First-principles data

compound  symmetry  case  lab value  functional  remark  calculated band gap [eV]
Sr2SbSnP  P2_1/m  on the lattice of Sr2SbSnAs  -  PBEsol  -  0.34
MgO  P6_3/m  -  MgO (Fm-3m): band gap 7.7 eV (direct, optical)  HSE06  -  4.89
hcp Zr  -  +1.5% shear strain between [11-20] and [0001]  unstrained Zr (hexagonal, P63/mmc): band gap 0 eV (a metal, no gap)  r2SCAN  -  0.00
AgInGa4Te4Se4  P-42m  -  -  GW (G₀W₀@r²SCAN)  -  1.44
InGa5PBi5  Pmm2  -  -  HSE06  -  0.00
ordered In0.75Al0.25As  Amm2  on the lattice of In3AlP4  -  LDA  -  0.46
Mn3FeRh2  P4/mmm  -  -  LAK  -  0.00
SiO2  P2_1/c  -  SiO2 (amorphous, fused silica): band gap 8.9 eV  mTASK  -  9.38
Cd3HgSe4  P3m1  -  -  r2SCAN  -  0.48
C15b CaMgNi4  -  -  -  HSE06  -  0.00
ordered Rb0.5K2.5P  P3m1  -  -  HSE06  -  0.76
CsRbCaCl4  I4mm  +2.4% biaxial strain in the (001) plane, other dimensions held  -  r²SCANh+SOC  -  6.21
Pb2GeSn  P3m1  -  -  vdW-DF3-opt1  -  0.00
ZrIrP  P-62m  -  -  vdW-DF3-opt1  -  0.00
BaPt4In  F-43m  -  -  HSE12s+SOC  -  0.00
BiInSe3  R3m  at 3 GPa  BiInSe3 (alloy, R-3m): band gap 0.85 eV (film, optical)  r²SCAN+D3(BJ)  -  0.82
Hf3Ag  P4/mmm  -  -  optPBE-vdW  -  0.00
SrAlGaB2O7  R3  -1.5% biaxial strain in the (0001) plane  -  LDA  -  4.23
Ga3Al3P4As2  Pmm2  -  -  DD-RSH-CAM  -  2.15
SnSi3  P-4m2  -  -  WC  doubtful: the gap is so narrow that the bands may be crossed or inverted  0.12
AgNaSn2Cl6  R3  -  -  HSE06  -  4.30
Be3Zn3S4Te2  P3m1  -  -  r2SCAN  -  1.87
HfRuAl2  I-4m2  -  -  PBE0  doubtful  1.14
ZrTiAu  I4mm  on the lattice of ZrTiPd  -  HISS+SOC  -  0.00
Cd7ZnSe8  P3m1  -  -  HSE06  -  1.57
In6PAs3Sb2  P-4m2  -  -  MN15  -  0.60
RbTaF6  Fm-3m  -  -  evGW0@r²SCAN  -  11.97
In2Al2GaP4As  Imm2  -  -  B3LYP  -  2.43
Rb2PdH6  Fm-3m  -  -  LDA  -  3.18
La2Ag6AlGa3  P-6m2  -  -  HSE06  -  0.00
BaSb  P-62m  -  -  M05-2X  -  2.84
Sc2AlN3  I4/mmm  -1% biaxial strain in the (001) plane  -  LAK  -  0.91